Simulation summary

At the r2SCANh level, CsCuS6 (P-1) shows a lattice constant a of 7.292 Å, a lattice constant b of 10.834 Å, a lattice constant c of 11.261 Å, a cell angle α of 74.44 degrees, a cell angle β of 84.98 degrees and a cell angle γ of 78.09 degrees.
At the DFT (PBE) level, HfRh₃ (Pm-3m, cubic) shows a lattice constant a of 3.946 Å. Measurements on it find a = 3.911 Å (Cu3Au type).
At the DFT-LDA level, potassium perchlorate (KClO₄) (Pnma, orthorhombic) shows a lattice constant a of 8.503 Å, a lattice constant b of 5.450 Å and a lattice constant c of 6.999 Å. As measured, it has a = 8.82 Å (oP24, on the paper's own axes).
At the HSE06 hybrid DFT level, antifluorite lithium telluride shows a lattice constant a of 6.482 Å. As measured, it has a = 6.517 Å.
According to r2SCAN meta-GGA, YNiAl (P-62m) has a lattice constant a of 7.017 Å and a lattice constant c of 3.811 Å. As measured, it has a = 7.039 Å (single crystal, single-crystal X-ray diffraction).
At the rVV10 level, AlB2-type NbB2 (P6/mmm) shows a lattice constant a of 3.112 Å and a lattice constant c of 3.356 Å. In the lab, it shows a = 3.086 Å (hexagonal).
At the revPBE+D3 level, monoclinic Li2ZrO3 (C2/c) shows a lattice constant a of 5.252 Å, a lattice constant b of 9.015 Å, a lattice constant c of 5.321 Å and a cell angle β of 110.69 degrees. In experiments on it, a = 5.422, b = 9.022, c = 5.419 Å (neutron powder diffraction, on the paper's own axes).
According to AM05, skutterudite iridium triarsenide has a lattice constant a of 8.471 Å. When it is measured, a = 8.467 Å.
According to r2SCAN meta-GGA, YAg (Pm-3m, cubic) has a lattice constant a of 3.625 Å. In the lab, it shows a = 3.61 Å (diffraction).
According to DFT (PBEsol), CdMoTeO6 (P-421m) has a lattice constant a of 5.265 Å and a lattice constant c of 9.003 Å. When CdMoTeO6 (P-421m) is measured, a = 5.284, c = 9.059 Å (diffraction).
At the r2SCAN meta-GGA level, L12 ErPt₃ shows a lattice constant a of 4.066 Å. As measured, ErPt3 (Pm-3m) has a = 4.05 Å (ordered Cu3Au type).
According to DFT (PBE), GdPd3 (Pm-3m) has a lattice constant a of 4.149 Å. As measured, it has a = 4.092 Å (cubic AuCu3 type, 300 K, powder X-ray diffraction).
At the PBE0 level, Cs₂Ag₂TiS₄ (P4₂/mcm, tetragonal) shows a lattice constant a of 6.095 Å and a lattice constant c of 13.851 Å. Measurements on it find a = 6.024, c = 13.566 Å (153 K, X-ray diffraction).
According to revTPSS, zinc blende beryllium sulfide has a lattice constant a of 4.876 Å. As measured, it has a = 4.865 Å (sphalerite, 298 K).
According to B3LYP, ordered Ba₀.₆Sr₀.₄TiO₃ (C2/m, monoclinic) has a lattice constant a of 16.886 Å, a lattice constant b of 5.634 Å, a lattice constant c of 6.901 Å and a cell angle β of 105.80 degrees.
According to revPBE+D3, titanium aluminum carbide 312 (Ti₃AlC₂) (P6₃/mmc, hexagonal) has a lattice constant a of 3.027 Å and a lattice constant c of 18.310 Å. In experiments on it, a = 3.075, c = 18.578 Å.
According to r2SCAN meta-GGA, inverse spinel copper ferrite (Imma, orthorhombic) has a lattice constant a of 5.771 Å, a lattice constant b of 5.744 Å and a lattice constant c of 8.838 Å.
At the HSE06 hybrid DFT level, orthorhombic SiSe2 (Ibam) shows a lattice constant a of 6.517 Å, a lattice constant b of 11.108 Å and a lattice constant c of 5.892 Å. As measured, it has a = 5.998, b = 9.669, c = 5.851 Å (diffraction, on the paper's own axes).
According to r2SCAN+D3, cubic cesium tin trichloride has a lattice constant a of 5.535 Å. Experimentally, it has a = 5.589 Å (powder XRD).
According to r2SCAN+rVV10, ZnB₁₂O₁₄(OH)₁₀ (P2₁/c, monoclinic) has a lattice constant a of 11.416 Å, a lattice constant b of 8.519 Å, a lattice constant c of 8.615 Å and a cell angle β of 102.65 degrees.
At the RPBE level, Li₂SO₄·H₂O (P2₁, monoclinic) shows a lattice constant a of 5.684 Å, a lattice constant b of 5.044 Å, a lattice constant c of 8.454 Å and a cell angle β of 107.49 degrees. In experiments on it, a = 5.448, b = 4.834, c = 8.141 Å (single crystal, 90 K, single-crystal X-ray diffraction, on the paper's own axes).
According to vdW-DF-cx, LuAu2 (I4/mmm) has a lattice constant a of 3.620 Å and a lattice constant c of 8.869 Å. In the lab, it shows a = 3.623, c = 8.875 Å (MoSi2 type).
At the r2SCAN+D3 level, tantalum nickel sulfide (Ta₂NiS₅) (Cmcm, orthorhombic) shows a lattice constant a of 3.413 Å, a lattice constant b of 12.148 Å and a lattice constant c of 15.099 Å. Measurements on it find a = 3.415, b = 12.146, c = 15.097 Å (orthorhombic, earlier experimental structure determination, on the paper's own axes).
At the HSE06 hybrid DFT level, BaNd₂ZnO₅ (I4/mcm, tetragonal) shows a lattice constant a of 6.762 Å and a lattice constant c of 11.558 Å. In the lab, it shows a = 6.76, c = 11.546 Å (tetragonal, x-ray powder Rietveld refinement).